Calculated properties

Calculations on the Sb<sub>Sn</sub> defect (6-fold site) in a sheet of Sn<sub>2</sub>O<sub>3</sub> (1 out of 12) with HSEsol (remark: doubtful) yield an ionization potential of 4.73 eV.
In the lab, PbBiO2Cl (Cmcm) shows an optical gap of 2.45 eV (at an unstated temperature, by diffuse reflectance, on a powder). With HSE06, we obtain for the (1 1 0) face of perite (PbBiO<sub>2</sub>Cl) (film thickness 15.3 Å) a computed bandgap of 3.29 eV.
Calculations on Fe<sub>3</sub>RuGa<sub>2</sub> (P1, triclinic) with PBEsol (remark: doubtful: it relaxed to a cell whose proportions differ from the given one's by over 8%) yield a formation energy per atom of -0.09 eV/atom.
Calculations on the NiAuAgIn<sub>2</sub> (11-20) surface (P3m1, trigonal) (film thickness 4.4 Å) with r²SCAN (remark: doubtful) yield a D(E) averaged from about 0.2 eV below to about 0.2 eV above E<sub>F</sub> of 0.511 states/eV per atom.
Calculations on the neutral In<sub>Al</sub> defect (next to 3 As and 1 P) in ordered In<sub>0.75</sub>Al<sub>0.25</sub>P<sub>0.75</sub>As<sub>0.25</sub> (Cm, monoclinic) (32-atom supercell) with HSE12 yield a computed widest DOS gap near the Fermi level E<sub>F</sub> of 1.874 eV and a computed energy separation between the highest filled and lowest empty states of 1.874 eV.
With LDA, we obtain for the As<sub>N</sub> defect (site 2 of 2) in wurtzite-derived ZnSiN<sub>2</sub> (1 out of 16) (remark: doubtful: it includes the strain energy of another functional's geometry) a substitutional energy of 4.51 eV.
With SOGGA, we obtain for the RaZnPF (1 0 0) surface (P4/nmm, tetragonal) (film thickness 8.3 Å) a computed bandgap of 1.05 eV.
With SOGGA, we obtain for YRhCd<sub>4</sub> (F-43m, cubic) a formation energy per atom of -0.18 eV/atom.
With r2SCAN+SOC, we obtain for the CaV<sub>2</sub>Ga<sub>4</sub> (1 0 1) surface (I4/mmm, tetragonal) (film thickness 12.1 Å) an E<sub>vac</sub> − E<sub>F</sub> of 4.72 eV.
With PBEsol, we obtain for the Nb<sub>5</sub>Ir<sub>4</sub>Pd (1 1 0) surface (P4/mmm, tetragonal) (film thickness 8.0 Å) a surface energy σ of 2.86 J/m2.
With optB86b-vdW, we obtain for ordered Si<sub>0.5</sub>Ge<sub>1.5</sub>C<sub>3</sub> (Cm, monoclinic) a computed bandgap of 0.36 eV.
With r2SCAN+rVV10, we obtain for the (100) surface of Cr2MnZnF8 (C2/m) (3.4 Å film) (remark: not the ground state) a maximum spin magnetic moment on a single atom of 4.316 μB.
With TPSS, we obtain for ordered BaAs<sub>1.5</sub>P<sub>1.5</sub> (Cm, monoclinic) (remark: doubtful: it includes the strain energy of another functional's geometry) a formation energy per atom of -0.69 eV/atom.
Calculations on the neutral V<sub>Ni</sub> defect in PtPd<sub>4</sub>Ni<sub>4</sub> (I4/mmm, tetragonal) (pure-element reservoirs, 27-atom supercell) with PET-OMat-S (machine-learned potential) yield a formation enthalpy of 1.22 eV.
With r²SCAN, we obtain for the neutral Li<sub>i</sub> defect in Pb<sub>5</sub>CdS<sub>3</sub>Se<sub>3</sub> (Pmm2, orthorhombic) (24-atom supercell) a largest displacement magnitude among host-lattice atoms of 0.349 angstrom.
Calculations on the MgZn<sub>2</sub>SSe<sub>2</sub> (11-20) surface (P3m1, trigonal) (film thickness 6.0 Å) with AM05 yield an EA of 3.05 eV.